PET-MAD-S 1.6+D3(BJ) (machine-learned potential) run on ε-FeSi, uniaxially strained by -1.5% along [110] finished: cell volume per atom = 10 Å³ per atom
r2SCAN meta-GGA run on Ti2BN (Cmcm) finished: cell volume per atom = 10 Å³ per atom
PET-OMat-S (machine-learned potential) run on NiMn7 (Im-3m, no. 229) finished: cell volume per atom = 12 Å³ per atom
r2SCAN+D4 run on C18H10Cl2O2Te2 (P2_1/c, no. 14) finished: cell volume per atom = 12 Å³ per atom
rev-vdW-DF2 run on PbCa2Cl6 (P-31m, no. 162) finished: cell volume per atom = 29 Å³ per atom
DFT (PBEsol) run on TaTlF6 (R-3, no. 148) finished: cell volume per atom = 23 Å³ per atom
SOGGA run on Al5RhTa (P4/mmm, no. 123) finished: cell volume per atom = 16 Å³ per atom
HSE06 hybrid DFT run on BaLa2Co (R-3m) finished: cell volume per atom = 38 Å³ per atom
HSE06 hybrid DFT run on Fr3KBrCl3 (Amm2) finished: cell volume per atom = 44 Å³ per atom
r2SCAN meta-GGA run on ZrVNi2Si4 (P4mm) finished: cell volume per atom = 14 Å³ per atom
HSE06 hybrid DFT run on BiScCa2O6 (Fm-3m, no. 225) finished: cell volume per atom = 14 Å³ per atom
CHGNet 0.3.0 (machine-learned potential) run on SnVO4 (Pmc2_1, no. 26) finished: cell volume per atom = 13 Å³ per atom
HSE06 hybrid DFT run on Os3Mo (Pmmn, no. 59), biaxial ε∥ = +0.75%, (100) plane finished: cell volume per atom = 14 Å³ per atom
r2SCAN meta-GGA run on BiNa2Rb (Fm-3m, no. 225) finished: cell volume per atom = 32 Å³ per atom
DFT (PBEsol) run on Nb4SiC2P (P-6m2, no. 187) finished: cell volume per atom = 13 Å³ per atom
HSE06 hybrid DFT run on SnGa2Rh2 (P-3m1, no. 164) finished: cell volume per atom = 17 Å³ per atom
DFT (PBEsol) run on corundum-type Ta2Mg4O9 (P-3c1, no. 165), biaxial ε∥ = +2%, (11-20) plane finished: cell volume per atom = 11 Å³ per atom [measured: unstrained Ta2Mg4O9 (P-3c1): volume = 10.82 Å³/atom (diffraction)]
rev-vdW-DF2 run on 2H-NiSrO3, P = 9 GPa finished: cell volume per atom = 11 Å³ per atom
PET-OMat-S (machine-learned potential) run on Al4Ru5Nb (P4/mmm, no. 123), P = 5 GPa finished: cell volume per atom = 14 Å³ per atom
HSE06 hybrid DFT run on InAl4P4Sb (R3m), +2% biaxial strain in the (0001) plane finished: cell volume per atom = 24 Å³ per atom
BEEF-vdW run on Ta (Im-3m) finished: cell volume per atom = 18 Å³ per atom [measured: volume = 18.01 Å³/atom (diffraction)]
r2SCAN meta-GGA run on Ir2MnGa (P4/mmm, no. 123), all spins aligned parallel finished: cell volume per atom = 14 Å³ per atom
AM05 run on Al2In3N3As2 (Cm, no. 8) finished: cell volume per atom = 18 Å³ per atom
BLYP+D3 run on AsF3 (Fm-3m, no. 225) finished: cell volume per atom = 11 Å³ per atom